{"formula": "CoGe2", "sg": "C2/m", "case": "(100) surface, 7.2 Å film", "xc": "r2SCAN", "average nearest-neighbor distance ⟨d_NN⟩ [Å]": 2.391, "z_max − z_min of the slab's atomic positions [Å]": 5.390, "shortest interatomic distance [Å]": 2.349}
{"formula": "Mn4LiCo7Si4", "sg": "Immm", "case": "close pair", "xc": "PBEsol", "mean density of states in a window of roughly ±0.4 eV centred on E_F [states/eV per atom]": 0.402, "electron spin polarization in an energy window around E_F [%]": 60.87, "total spin magnetic moment of the cell [Bohr magnetons]": 36.01, "max. atomic spin moment m_s [Bohr magnetons]": 2.922, "pair interaction energy E_int (negative values indicate attraction) [eV]": 0.304}
{"formula": "Bi2Pd9Hf", "sg": "No. 123", "xc": "r2SCAN", "cell parameter a [Å]": 4.053, "c lattice constant [Å]": 12.25}
{"formula": "In2NiGeO6", "sg": "No. 146", "case": "neutral germanium-on-nickel antisite defect, 40-atom cell", "xc": "HISS", "theoretical energy gap between occupied and unoccupied states [eV]": 2.302, "total spin magnetic moment of the cell [Bohr magnetons]": 6, "max. atomic spin moment m_s [Bohr magnetons]": 1.771}
{"formula": "Sc4GaN5", "sg": "Immm", "case": "(001) surface, 7.8 Å film", "xc": "HSE06", "theoretical electronic band gap [eV]": 1.33}
{"formula": "HMnCl3", "sg": "P-1", "case": "sheet, 1 layer", "xc": "rVV10", "remark": "not the ground state", "ionization potential [eV]": 6.05}
{"formula": "Heusler InAg2Tm", "xc": "PBEsol", "magnetic moment per atom [μB/atom]": 0.35}
{"formula": "YLaN2", "sg": "No. 123", "xc": "HSE06", "remark": "doubtful: it includes the strain energy of another functional's geometry", "enthalpy of mixing ΔH_mix from the Fm-3m end members LaN and YN [meV per atom]": 94.04}
{"formula": "K2MgGeS4", "sg": "C2", "case": "(100) surface, 7.1 Å film", "xc": "HISS+SOC", "electron affinity [eV]": 1.35}
{"formula": "MoWCrPdN", "sg": "Pmmm", "xc": "PBEsol", "mean density of states in a window of roughly ±0.4 eV centred on E_F [states/eV per atom]": 0.943, "enthalpy of mixing ΔH_mix from the P4/mmm end members Mo2CrPdN and W2CrPdN [meV per atom]": -3.912}
{"formula": "Al4CoRh5", "sg": "No. 123", "xc": "HSE06", "mean density of states in a window of roughly ±0.2 eV centred on E_F [states/eV per atom]": 0.215, "electron spin polarization in an energy window around E_F [%]": -36.95, "max. atomic spin moment m_s [Bohr magnetons]": 2.401}
{"formula": "InCsBr2", "sg": "No. 15", "xc": "MACE-MPA-0 (machine-learned potential)", "remark": "doubtful: it relaxed to a cell whose proportions differ from the given one's by over 8%", "enthalpy of formation [eV per atom]": -1.37}
{"formula": "NbTiGe", "sg": "No. 139", "case": "(1 0 0)-oriented surface, 11.2 Å film", "xc": "PET-OMAD-S (machine-learned potential)", "surface energy [J m⁻²]": 2.13}
{"formula": "SmCsS2", "sg": "No. 166", "xc": "HSE12s", "max. atomic spin moment m_s [Bohr magnetons]": 5.046}
{"formula": "GaAu2MgBa", "sg": "No. 119", "xc": "vdW-DF-C09", "mean density of states in a window of roughly ±0.2 eV centred on E_F [states/eV per atom]": 0.496}
{"formula": "Fr2SnI4", "sg": "I4/mmm", "case": "(100) surface, 9.2 Å film", "xc": "HSE06", "ionization potential [eV]": 5.01}
{"formula": "NiCoFe", "sg": "No. 62", "case": "(0 0 1)-oriented surface, 3.7 Å film", "xc": "PBEsol", "E_vac − E_F [eV]": 4.17}
{"formula": "Sr2Ba2Se3Te", "sg": "No. 139", "xc": "PBEsol", "isotropic aggregate V_S [km/s]": 2.191, "Debye temperature from elastic wave velocities [K]": 222.4}
{"formula": "orthorhombic RuB2", "xc": "PBEsol", "bulk modulus B [GPa]": 304, "experimental value": "bulk modulus = 281 GPa (X-ray diffraction under pressure)"}
{"formula": "K2Rb2OBr2", "sg": "No. 139", "xc": "HISS", "remark": "doubtful", "hole conductivity effective mass (directional harmonic mean) [m0]": 1.726}
{"formula": "MoV5", "sg": "No. 164", "case": "hafnium-on-vanadium substitution (site 1 of 3), 1 in 30", "xc": "HSE06", "ΔE_sub [eV]": 1.19}
{"formula": "Ga6Ir4Y", "sg": "No. 121", "case": "(0 0 1)-oriented surface, 9.2 Å film", "xc": "HISS", "mean density of states in a window of roughly ±0.2 eV centred on E_F [states/eV per atom]": 0.388}
{"formula": "Sn2Ti2ZrSe10", "sg": "No. 12", "xc": "rVV10", "enthalpy of formation [eV per atom]": -0.78}
{"formula": "Ag5Al", "sg": "Cmmm", "xc": "r2SCAN", "mean density of states in a window of roughly ±0.4 eV centred on E_F [states/eV per atom]": 0.290}